Simulation summary

## RuIr$_{2}$ in P$\bar{3}$m1
r2SCAN+rVV10 results
volume: 13.9 Å³/atom

## GeO$_{2}$ in Pnma
SevenNet-0 (machine-learned potential) results
volume: 10.6 Å³/atom
observed: GeO2 (P42/mnm): volume 9.26 Å³/atom (diffraction)

## NbRhSi in F$\bar{4}$3m
MS2 results
volume: 16.8 Å³/atom
observed: NbRhSi (Pnma): volume 14.48 Å³/atom (diffraction)

## AgCa$_{2}$GaSe$_{4}$ in I$\bar{4}$2m
HSE06 results
volume: 30.3 Å³/atom

## rocksalt ZnS
HSE06 results
volume: 16.4 Å³/atom
observed: ZnS (P63mc): volume 19.81 Å³/atom (diffraction)

## AgPbTeF in P4/nmm
PBEsol results
volume: 21.8 Å³/atom

## KAg$_{2}$ in Imma
PET-OMAD-S (machine-learned potential) results
volume: 25.6 Å³/atom

## ordered Mg$_{0.75}$Hg$_{0.25}$O in P$\bar{6}$m2
PBEsol results
volume: 13.0 Å³/atom

## FrLiCdTeSe in C222$_{1}$
r2SCAN results
volume: 32.7 Å³/atom

## AuCuInGaTe$_{2}$Se$_{2}$ in P1
optB88-vdW results
volume: 28.6 Å³/atom

## ScNbO$_{4}$ in C2/m
PBEsol results
volume: 13.6 Å³/atom

## Ge$_{6}$SiC in R3m, -0.5% uniaxial strain along [0001]
r2SCAN results
volume: 19.6 Å³/atom